formula & space group & experiment & theory & remark & result \\
\hline
Pb2Nb2O3(SeO3)4 & C2/c & - & r2SCAN+rVV10 & - & a-axis lattice constant 26.543 Å; length of lattice vector b 6.976 Å; unit cell dimension c 7.647 Å; unit-cell angle β 94.26 degrees \\
helvite (Be3Mn4Si3O12S) & - & - & B3LYP & - & computed band-gap energy 5.0 eV \\
K3CdB5O10 & P21/c & - & optB88-vdW & - & ΔH_f -2.4 eV atom⁻¹ \\
lanthanum magnesium titanate & P21/c & - & rVV10 & - & ΔH_f -3.5 eV atom⁻¹ \\
LuN & Fm-3m & band gap = 1.55 eV (rock-salt) & HSE06 & - & computed band-gap energy 0.9 eV \\
CaCl2-type calcium bromide & Pnnm & a = 6.584, b = 6.871, c = 4.342 Å (diffraction, on the paper's own axes) & r²SCAN & - & a-axis lattice constant 6.576 Å; length of lattice vector b 6.942 Å; unit cell dimension c 4.330 Å \\
cesium silver bismuth bromide & Fm-3m & bulk modulus = 27.3 GPa & BEEF-vdW & - & bulk modulus K 18 GPa \\
C14 TiMn2 & - & - & PBE+D3 & - & net magnetic moment μ 0.0 Bohr magnetons per atom \\
wurtz-stannite Cu2CdSiS4 & - & band gap = 2.45 eV (orthorhombic) & r²SCAN & - & computed minimum direct band gap 1.44 eV \\
monoclinic bismuth iron molybdate & - & - & BLYP & of the electrons alone, at long wavelengths & index of refraction (n) 2.42; optical anisotropy Δn 0.195 \\
CsCdAuS2 & Cmme & volume = 27.93 Å³/atom (diffraction) & r2SCAN+rVV10 & - & atomic volume 28 Å3/atom \\
neodymium nickel boride Nd3Ni13B2 & P6/mmm & - & PBE0 & 4f moments left out & spin magnetic moment of Ni 0.81 μB \\